First-principles data

Formula & Space group & System & observed & Method & Remark & Result \\
\hline
Y$_{4}$RuAg$_{3}$ & P4/mmm, No. 123 & - & - & DFT-PBEsol & without LO-TO splitting & highest phonon wavenumber at q = 0 (without LO–TO splitting) 203 cm⁻¹ \\
Nb$_{2}$Pt & I4/mcm, No. 140 & - & - & DFT-PBEsol & - & density of states within about 0.2 eV of the Fermi energy 0.951 states/eV per atom \\
Sc4HfNbCo6 & I4/mmm & - & - & DFT-HSE06 & - & theoretical E$_{gap}$ 0.00 eV \\
VPd$_{2}$Cu & P4/mmm, No. 123 & - & - & DFT-r2SCAN & - & density of states within about 0.2 eV of the Fermi energy 0.830 states/eV per atom; average electron speed at the Fermi level 3.641 10⁵ m/s \\
Ca2Sn3O8 & C2/m & +2% uniaxial strain along [010], other dimensions held & - & DFT-r2SCAN & without LO-TO splitting & highest phonon wavenumber at q = 0 (without LO–TO splitting) 617 cm⁻¹ \\
InPO4 & I41/amd & - & - & TASK & - & orientationally averaged effective hole mass (harmonic average) 6.709 m0 \\
CdI2-type GeI$_{2}$ & - & (0001) biaxial strain, ε = -0.75% & unstrained GeI2 (P-6m2): volume 32.94 Å³/atom (diffraction) & r²SCAN+rVV10 & - & atomic volume 35.2 A^3/atom \\
TiSnS$_{3}$Se & Pm, No. 6 & under 4 GPa pressure & - & r²SCAN+D3(BJ) & - & softest optical mode frequency at q = 0 (negative if unstable) 14.85 cm⁻¹ \\
PbGe2Si3N8 & R-3m & - & - & DFT-PBEsol & doubtful & mean high-frequency relative permittivity 7.039; Tr(κ$_{L}$)/3 at 300 K 18.61 W/m-K; phonon thermal conductivity perpendicular to the c-axis at 300 K 17.55 W/m-K; c-axis component of the lattice thermal conductivity tensor at 300 K 20.75 W/m-K; lattice thermal conductivity (κ$_{xx}$ + κ$_{yy}$ + κ$_{zz}$)/3 at 300 K with one isotope per element 18.95 W/m-K; long-wavelength refractive index n$_{∞}$ averaged over polarisation directions 2.653 \\
BiGeSbSe$_{4}$ & R3m, No. 160 & - & - & DFT-r2SCAN & doubtful: it includes the strain energy of another functional's geometry & formation energy per atom -0.26 eV atom⁻¹ \\
Ca$_{4}$Cd$_{4}$SiGe$_{3}$ & I4mm, No. 107 & - & - & MS0 & doubtful & density of states within about 0.4 eV of the Fermi energy 0.208 states/eV per atom \\
Ba8NiPt3 & R-3m & - & - & HISS & - & atomic volume 46.1 A^3/atom \\
Nb$_{2}$TaMo & Cmm2, No. 35 & - & - & DFT-r2SCAN & - & electrical resistivity at 300 K 13.6 μΩ-cm \\
IrCoZnGa & F-43m & - & - & MACE-MPA-0 (machine-learned potential) & - & formation energy per atom -0.26 eV atom⁻¹ \\
spinel CdIn$_{2}$O$_{4}$ & Fd$\bar{3}$m, No. 227 & (111) biaxial strain, ε = +1.2% & - & DFT-PBEsol & - & softest optical mode frequency at q = 0 (negative if unstable) 81.80 cm⁻¹ \\
ZnGa$_{2}$O$_{4}$ spinel & - & - & - & PET-OMat-S (machine-learned potential) & - & atomic volume 10.8 A^3/atom \\